DFT results

Formula; Symmetry; Theory; Result; measured
monoclinic Ni2 P3 Sr1; #14; HSE06; "calculated minimum vertical gap between the valence and conduction bands 0.49 eV; calculated band gap in the presence of spin-orbit coupling 0.39 eV; calculated direct band gap with SOC 0.50 eV"; -
tetragonal O6 Sb1 Sc1 Sr2; #87; HSE06; "calculated minimum vertical gap between the valence and conduction bands 5.65 eV; calculated band gap in the presence of spin-orbit coupling 5.65 eV; calculated direct band gap with SOC 5.65 eV"; -
CsPbMn2Cl8; P-3; HSE06; "calculated minimum vertical gap between the valence and conduction bands 0.75 eV; calculated band gap in the presence of spin-orbit coupling 0.68 eV"; -
orthorhombic Br2 K1 O4 Sb3; #38; HSE06; "calculated minimum vertical gap between the valence and conduction bands 3.15 eV; calculated band gap in the presence of spin-orbit coupling 2.61 eV; calculated direct band gap with SOC 3.10 eV"; -
tetragonal F2 Se1 Sr2; #139; r2SCAN; calculated minimum vertical gap between the valence and conduction bands 3.72 eV; -
monoclinic Ag2 Ni2 O6 Rh1; #12; HSE06; calculated minimum vertical gap between the valence and conduction bands 0.64 eV; -
Na3PaSe4; Cmmm; HSE06; "calculated minimum vertical gap between the valence and conduction bands 2.35 eV; calculated band gap in the presence of spin-orbit coupling 2.08 eV; calculated direct band gap with SOC 2.18 eV"; -
trigonal Ga1 O6 Pb1 Sb1; #163; r2SCAN; "calculated minimum vertical gap between the valence and conduction bands 0.55 eV; calculated band gap in the presence of spin-orbit coupling 0.47 eV"; -
rock-salt TlBr; Fm-3m; HSE06; "calculated minimum vertical gap between the valence and conduction bands 2.71 eV; calculated band gap in the presence of spin-orbit coupling 2.47 eV; calculated direct band gap with SOC 2.47 eV"; "TlBr (CsCl type, Pm-3m): band gap 2.68 eV; TlBr (Pm-3m): smallest direct gap 3.05 eV (optical)"
tetragonal As2 Cd1; #98; HSE06; "calculated minimum vertical gap between the valence and conduction bands 1.50 eV; calculated band gap in the presence of spin-orbit coupling 0.93 eV"; band gap 1.0 eV (298 K)
monoclinic F1 Hg1 Na1 O4 S1; #15; HSE06; "calculated minimum vertical gap between the valence and conduction bands 3.79 eV; calculated band gap in the presence of spin-orbit coupling 3.65 eV; calculated direct band gap with SOC 3.74 eV"; -
monoclinic Ag1 Cu1 F3; #15; HSE06; calculated minimum vertical gap between the valence and conduction bands 3.86 eV; -
monoclinic Ba2 Cl8 Cs1 V1; #10; HSE06; calculated minimum vertical gap between the valence and conduction bands 2.88 eV; -
ThCr2Si2-type TlCo₂Se₂; -; HSE06; calculated minimum vertical gap between the valence and conduction bands 0.95 eV; -
rhombohedral C₂₁H₃₀AuF₆Sb; #146; HSE06; "calculated minimum vertical gap between the valence and conduction bands 4.70 eV; calculated band gap in the presence of spin-orbit coupling 4.67 eV; calculated direct band gap with SOC 4.67 eV"; -
BaSr2WN4; Pmn21; r2SCAN; "calculated minimum vertical gap between the valence and conduction bands 2.54 eV; calculated band gap in the presence of spin-orbit coupling 2.47 eV"; -